Calculated properties

Task: estimate the DFT-PBEsol result for triclinic As1 Bi1 La4 Sb1 Te1 in P1̄, #2.
Answer: volume per atom 32.4 Å³/atom

Q: What does DFT-PBEsol give for orthorhombic Al1 Cu5 Ga1 Zn1 in Fmm2, #42?
A: The volume per atom is 12.3 Å³/atom.

Task: estimate the DFT-PBEsol result for tetragonal Ir2 Rh1 in I4/mmm, #139.
Answer: volume per atom 13.9 Å³/atom

Task: estimate the DFT-PBEsol result for monoclinic Fe1 Mn2 in C2/c, #15.
Answer: volume per atom 10.2 Å³/atom

Task: estimate the r²SCAN+D3(BJ)-ATM result for orthorhombic Al2 In1 P2 Sb1 in Imm2, #44.
Answer: volume per atom 24.6 Å³/atom

Q: What does DFT-PBEsol give for rhombohedral Mg2 Pt3 Si1 in R3̄m, #166?
A: The volume per atom is 15.9 Å³/atom.

Q: What does DFT-HSE06 give for monoclinic ordered CdS₀.₂Te₀.₈ in Cm, #8?
A: The volume per atom is 33.1 Å³/atom.

Q: What does DFT-PBEsol give for orthorhombic ordered In₀.₂Al₀.₈Sb in Imm2, #44?
A: The volume per atom is 30.3 Å³/atom.

Task: estimate the PET-OMAD-S (machine-learned potential) result for monoclinic Br4 Ca1 Tl2 in C2/m, #12.
Answer: volume per atom 33.1 Å³/atom

Q: What does EAM (force field) give for orthorhombic Au1 Pd1 in Pmma, #51?
A: The volume per atom is 15.9 Å³/atom.

Task: estimate the DFT-r2SCAN result for tetragonal Cl5 Fr2 O1 W1 in I4mm, #107.
Answer: volume per atom 31.4 Å³/atom

Q: What does DFT-r2SCAN give for CuAgBiO3 in Pc?
A: The volume per atom is 14.1 Å³/atom.

Task: estimate the DFT-HSE06 result for monoclinic Be1 S2 Te2 Zn3 in Pm, #6.
Answer: volume per atom 22.7 Å³/atom

Q: What does DFT-r2SCAN give for trigonal Cr1 Li1 Se2 in P3̄m1, #164?
A: The volume per atom is 18.5 Å³/atom.

In experiments on Sn2 Ta1 (Fddd), the volume is 22.04 Å³/atom (diffraction).
Task: estimate the DFT-HSE06 result for tetragonal Sn2 Ta1 in I4/mcm, #140.
Answer: volume per atom 22.1 Å³/atom

Experimentally, As1 S1 U1 (P4/nmm) has a volume of 20.41 Å³/atom (diffraction).
Task: estimate the SevenNet-l3i5 (machine-learned potential) result for tetragonal As1 S1 U1 in P4/nmm, #129.
Answer: volume per atom 20.1 Å³/atom

Q: What does PET-OMat-S (machine-learned potential) give for monoclinic Ba4 Bi5 Pb2 in P2/m, #10?
A: The volume per atom is 40.0 Å³/atom.

Q: What does DFT-PBEsol give for Ru5PtAg4Cu4 in P-1?
A: The volume per atom is 14.0 Å³/atom.

Q: What does SevenNet-0 (machine-learned potential) give for orthorhombic Al1 Co8 Ti3 in Pmmm, #47?
A: The volume per atom is 11.9 Å³/atom.

Task: estimate the PET-OMAD-S (machine-learned potential) result for triclinic As3 P2 Sb3 Zn4 in P1, #1.
Answer: volume per atom 24.0 Å³/atom

Q: What does r²SCAN+D3(BJ) give for 1T-niobium disulphide?
A: The volume per atom is 19.3 Å³/atom.

Q: What does MACE-MPA-0+D3(BJ) (machine-learned potential) give for Lu2ScCuO6 in P-1?
A: The volume per atom is 11.7 Å³/atom.

Q: What does r²SCAN+SOC give for TaNbVW9 in Imm2?
A: The volume per atom is 16.0 Å³/atom.

Task: estimate the r²SCAN+D3(BJ) result for WVS4 in Cm.
Answer: volume per atom 17.4 Å³/atom